Simulation summary

| crystal | symmetry | system | theory | remark | result | measured |
|---|---|---|---|---|---|---|
| Be<sub>2</sub>Al<sub>3</sub>GaO<sub>8</sub> | Pm | - | PBE | - | theoretical widest gap near the Fermi level 3.772 eV; theoretical gap between filled and empty levels 3.772 eV | - |
| Cs<sub>3</sub>As<sub>5</sub>O<sub>9</sub> | P31m | v<sub>O</sub>[0] (2-fold site), 34-atom simulation cell | HSE06@PBE | doubtful | theoretical widest gap near the Fermi level 2.279 eV | - |
| MgZnO<sub>2</sub> | P3m1 | Mg<sub>i</sub>[0], 36-atom simulation cell, +2% equibiaxial strain parallel to (0001) | HSE06+D3(BJ)-ATM | - | theoretical widest gap near the Fermi level 2.274 eV; theoretical gap between filled and empty levels 1.459 eV | MgZnO2 (alloy, P63mc): band gap 4.5 eV (film) |
| GeSiN<sub>2</sub>O | Cm | - | revPBE+D3(BJ) | - | theoretical widest gap near the Fermi level 3.676 eV; theoretical gap between filled and empty levels 3.676 eV | - |
| InAlSb<sub>2</sub> | R3m | - | PBEsol | - | theoretical widest gap near the Fermi level 0.404 eV; theoretical gap between filled and empty levels 0.404 eV | - |
| SnSSe | P2/m | I<sub>Se</sub>, 1 of 8 replaced | PBE+D3(BJ) | - | theoretical widest gap near the Fermi level 0.562 eV; theoretical gap between filled and empty levels 0.000 eV | SnSSe (alloy, P-3m1): band gap 1.59 eV (nanostructure, diffuse reflectance) |
| ZnSiN<sub>2</sub> (zinc silicon nitride) | R3m | - | PBE | - | theoretical widest gap near the Fermi level 0.834 eV; theoretical gap between filled and empty levels 0.834 eV | - |
| MgAl2S2Se2 | I41md | neutral Al interstitial, 28-atom cell | r²SCAN | - | theoretical widest gap near the Fermi level 0.581 eV; theoretical gap between filled and empty levels 0.000 eV | - |
| HfSn<sub>3</sub>C<sub>4</sub> | P-43m | - | optB88-vdW | - | theoretical widest gap near the Fermi level 1.783 eV; theoretical gap between filled and empty levels 1.783 eV | - |
| InGa<sub>3</sub>Se<sub>4</sub> | P3m1 | - | SCAN | - | theoretical widest gap near the Fermi level 0.950 eV; theoretical gap between filled and empty levels 0.950 eV | - |
| Sn<sub>2</sub>GeSeTe<sub>2</sub> | P3m1 | S<sub>Te</sub> (6-fold site), 1 of 8 replaced | HSE06 | - | theoretical widest gap near the Fermi level 0.457 eV; theoretical gap between filled and empty levels 0.457 eV | - |
| anatase-type ZrO2 | I41/amd | - | r²SCAN+rVV10 | - | theoretical widest gap near the Fermi level 4.499 eV; theoretical gap between filled and empty levels 4.499 eV | ZrO2 (phase not stated): band gap 5.8 eV |